r2SCAN predicts that tetragonal CoPtPdNi$_5$ (#123) (+1% [110] uniaxial strain) has a magnetic moment of 0.76 μB/atom.
SOGGA gives cubic Mn$_2$PtIn (#216) a magnetic moment of 0.09 μB/atom. Measurements on Mn2PtIn (inverse tetragonal Heusler, I-4m2) find a saturation moment per atom of 0.4 μB (1.8 K, magnetometry).
vdW-DF2 gives cubic SrCu$_3$Si$_4$O$_{12}$ (#204) a magnetic moment of 0.15 μB/atom.
MS-PBEl predicts that hexagonal V$_5$Ge$_3$ (#193) (remark: doubtful) has a magnetic moment of 0.26 μB/atom.
r2SCAN predicts that MgCdCo2Ni2In2 (P-4m2) (at 8 GPa) has a magnetic moment of 0.33 μB/atom.
r2SCAN predicts that hexagonal GdHgGa (#194) has a magnetic moment of 2.51 μB/atom.
PBEsol gives orthorhombic Hf$_2$Zr$_2$CrN$_5$ (#71) (antiferromagnetic order between adjacent (110) planes) a magnetic moment of 0.00 μB/atom.
LDA+U predicts that Ag2MnSiS4 (I-42m) (spins 120° spiral) has a magnetic moment of 0.00 μB/atom.
v2-sregTM gives tetragonal Fe$_2$Ru$_9$Cu (#123) ((001) biaxial strain, ε = +1.5%) a magnetic moment of 0.11 μB/atom.
PBEsol+SOC predicts that tetragonal YUBi$_2$ (#123) has a magnetic moment of 0.56 μB/atom.
HSE06 predicts that tetragonal BaVNiP$_2$ (#119) has a magnetic moment of 0.20 μB/atom.
rVV10 predicts that monoclinic ordered MnTe$_{0.375}$Se$_{0.625}$ (#8) (at the lattice parameters of Zn$_8$Te$_3$Se$_5$) has a magnetic moment of 1.85 μB/atom.
HSEsol gives trigonal Ru$_3$RhCo$_6$ (#156) (+4.5% [1$\bar{1}$00] uniaxial strain) a magnetic moment of 1.50 μB/atom.
PBEsol predicts that orthorhombic Zr$_2$MnNi$_2$ (#71) has a magnetic moment of 0.46 μB/atom.
PBEsol gives cubic Fe$_3$Ge (#225) (FM state) a magnetic moment of 1.29 μB/atom. Experimentally, Fe3Ge (Fm-3m) has a saturation moment per atom of 1.323 μB (saturation magnetisation).
HSE06 predicts that Ba2Co3Sb2O2 (I4/mmm) (remark: doubtful) has a magnetic moment of 0.26 μB/atom.